At the HLE17 level, Sb3Ga3N5As [P3m1] shows a DOS near E_F (about ±0.4 eV) of 0.231 states/eV per atom.

At the CHGNet 0.3.0 (machine-learned potential) level, Al4PtNiCo4Ir2Ti4 [I-42m, No. 121] (+1% uniaxial strain parallel to [001]) shows a cell volume per atom of 14 Å³/atom.

At the HSE level, Ir3Pt2Ni [C2/m] shows a softest optical mode frequency at q = 0 (negative if unstable) of 94.60 cm⁻¹.

At the PET-OMat-S (machine-learned potential) level, Au3AsSSe3 [Cm] (remark: without LO-TO splitting) shows a maximum zone-center phonon frequency (no LO-TO splitting) of 228 cm⁻¹.

At the PET-OMat-S (machine-learned potential) level, USi2 [Cmmm, No. 65] shows a softest optical mode frequency at q = 0 (negative if unstable) of -53.52 cm⁻¹.

At the GGA-PBEsol level, InOsHf2 [P4/mmm, No. 123] shows a softest optical mode frequency at q = 0 (negative if unstable) of 67.63 cm⁻¹.

At the rev-vdW-DF2 level, CdSe [P63/mmc, No. 194] shows a cell volume per atom of 28 Å³/atom. In experiments on CdSe (P63mc), the volume is 28.05 Å³/atom (diffraction).

At the r²SCAN level, InPt2U [I4/mmm, No. 139] (+1% (001) biaxial strain) (remark: doubtful) shows a magnetization M of 0.0 μB per atom.

At the EAM (force field) level, Au5Cu [C2/m, No. 12] shows a cell volume per atom of 16 Å³/atom.

According to HSE, CoPd6 [C2/m, No. 12] has a magnetization M of 0.6 μB per atom.

At the MACE-MPA-0 (machine-learned potential) level, CoIrCeSi2 [I-4m2, No. 119] shows a cell volume per atom of 16 Å³/atom.

According to r²SCAN, Zn4FeSc2Ge2 [I4/mmm, No. 139] (alternating spin-up and spin-down (001) planes) has a magnetization M of 0.0 μB per atom.

According to GGA-PBEsol, HgNa [R-3m, No. 166] (4 GPa) has a ΔH relative to Pmma of 116.0 meV per atom.

According to r²SCAN, Ag4Pt4ScY3 [Cm, No. 8] (+3.6% uniaxial strain parallel to [100]) has a computed energy gap of 0.0 eV.

According to HSE, Ca2CdPBi [Cmc21, No. 36] has a computed energy gap of 0.8 eV.

According to PET-OMat-S (machine-learned potential), Ni3Al3Si [R-3m] has an arithmetic mean of the Voigt and Reuss shear moduli of 77.78 GPa, a VRH Young's modulus of 198.3 GPa, an elastic tensor component C11 of 271.3 GPa, an elastic tensor component C12 of 102.7 GPa, an elastic tensor component C13 of 76.11 GPa and an elastic tensor component C33 of 271.8 GPa.

At the r²SCAN level, Ag5V [P2/m, No. 10] (1.5 GPa) shows a lattice parameter a of 4.138 Å, a lattice constant b of 4.047 Å, a lattice parameter c of 6.420 Å, a volumetric mass density of 9.629 g/cm³, an average nearest-neighbor distance ⟨d_NN⟩ of 2.855 Å and a minimum first-shell distance around V of 2.858 Å.

According to HSE, Ga2STe2 [Imm2] (-0.75% biaxial strain in the (100) plane) has a computed energy gap of 2.3 eV.

At the GGA-PBEsol level, CrCa2O4 [I4/mmm, No. 139] shows a computed energy gap of 0.0 eV.

At the PET-OMAD-S (machine-learned potential) level, GaCdSbTe [R3m, No. 160] shows a softest optical mode frequency at q = 0 (negative if unstable) of 35.99 cm⁻¹.

According to PET-OMat-S (machine-learned potential), WCr4Al [F-43m] has a longitudinal sound velocity v_l (polycrystalline) of 6.410 km s⁻¹, a transverse elastic wave velocity in the polycrystal of 3.300 km s⁻¹ and a θ_D from elastic constants of 469.2 K.

According to GGA-PBEsol, CsCl-type GaCo has a cell volume per atom of 11 Å³/atom. When it is measured, the volume is 11.98 Å³/atom (diffraction).

According to SCAN+rVV10, LiTiSe2 [P-3m1] (at 4 GPa) has a cell volume per atom of 17 Å³/atom.

According to HSE, BiHgBaNa [F-43m, No. 216] has a computed energy gap of 1.1 eV.